First-principles data

NaLiGa2Si4O12 (C2); r2SCAN; lattice thermal conductivity along a at 300 K by the Boltzmann equation in r2SCAN: 3.18 W/(m K); lattice thermal conductivity along b at 300 K by the Boltzmann equation in r2SCAN: 3.54 W/(m K); lattice thermal conductivity along c at 300 K by the Boltzmann equation in r2SCAN: 5.14 W/(m K); free path beyond which half of the heat is carried at 300 K by the Boltzmann equation in r2SCAN: 20.6 nm; mean lattice thermal conductivity with one isotope of each element at 300 K by the Boltzmann equation in r2SCAN: 4.03 W/(m K); share of the heat-carrying phonons' scattering that is by four-phonon collisions at 300 K by the Boltzmann equation in r2SCAN: 14.3 %
BaMg2P2 (P-3m1); r²SCAN+rVV10; bulk modulus: 56 GPa
Hf2N3Ti2 (C2/m), (201) slab; r2SCAN; work function: 3.41 eV
K2BaMg2Pb5 (Immm); r2SCAN; formation energy: -0.30 eV/atom
Al3FeO8Sr2 (P2_1), (010) slab; r2SCAN; surface energy: 1.41 J/m2
potassium scandium tungstate (P-3m1); HSE06; computed band gap: 5.75 eV
Ba3Nb2O7 (I4/mmm); HSE06; largest atomic moment: 0.10 μB; magnetisation: 0.03 T
MoO6Sc2 (P321); HSE06; computed least direct gap: 3.78 eV; computed band gap with spin-orbit coupling: 3.65 eV
Ba2BiSb2 (Immm); r²SCAN+rVV10; shear modulus: 19 GPa; Young's modulus: 50 GPa
In2S3SeZn (P2/m); r²SCAN+rVV10; shear modulus: 20 GPa; Young's modulus: 52 GPa
B-Nb2O5 (C2/c), no spin; r2SCAN; computed least direct gap: 3.19 eV [experimental value: Nb2O5 (orthorhombic T-phase, Pbam): band gap 3.42 eV (powder, UV-vis spectroscopy)]
thallium(I) selenide (P31m); HSE06+D3; computed band gap: 1.08 eV
Bi2Ca (Cmcm); PBEsol; magnetic moment: 0.00 μB/atom
hexagonal nickel(II) telluride; r²SCAN+rVV10; magnetic moment: 0.00 μB/atom
LiNbO3-type zinc metatitanate (R3c); r²SCANh; static dielectric constant: 32.6 [experimental value: ZnTiO3 (R-3): static permittivity 21 (ceramic, microwave frequency)]
GaHfRu (P-62m); PBEsol; volume: 15.8 Å³/atom
Fe4GaMn (P-3m1); r2SCAN; magnetic moment: 2.18 μB/atom
CsNdZnTe3 (Cmcm); r²SCAN+rVV10; lattice thermal conductivity in its best direction at 300 K by the Boltzmann equation in r2SCAN: 1.52 W/(m K)
La3HfPd12 (P4/mmm); r2SCAN; magnetic moment: 0.00 μB/atom
SbSe3Te (P-1); vdW-DF-cx; formation energy: -0.08 eV/atom
stannite copper zinc germanium sulfide; Boltzmann equation in r²SCAN+rVV10; share of the lattice thermal conductivity that is tunnelling between modes in r2SCAN with dispersion forces at 300 K: 1.41 %; ratio of the best direction's lattice thermal conductivity to the worst's at 300 K by the Boltzmann equation in r2SCAN: 1.15; lattice thermal conductivity in its worst direction at 300 K by the Boltzmann equation in r2SCAN: 9.32 W/(m K); mean width of the phonons, as a share of their frequency, in r2SCAN with dispersion forces at 300 K: 2.0 %; mean lattice thermal conductivity at 300 K by the Boltzmann equation in r2SCAN: 10.28 W/(m K)
I3Ir2La4 (P-3m1); r2SCAN; resistivity at 300 K: 156.9 μΩ cm
AgF6Sn (P-1), gap: G0W0, wavelength: 365, period: 100, width: 30, height: 150; Meep, on r²SCAN with the gap of VASP's G₀W₀@r²SCAN; wire-grid extinction ratio at 365 nm: 0.0 dB; wire-grid transmittance at 365 nm: 96 %
GeNb2O6 (C2/c); r2SCAN; density: 5.16 g/cm³; energy above competing phases: 22 meV/atom; cohesive energy: 6.26 eV/atom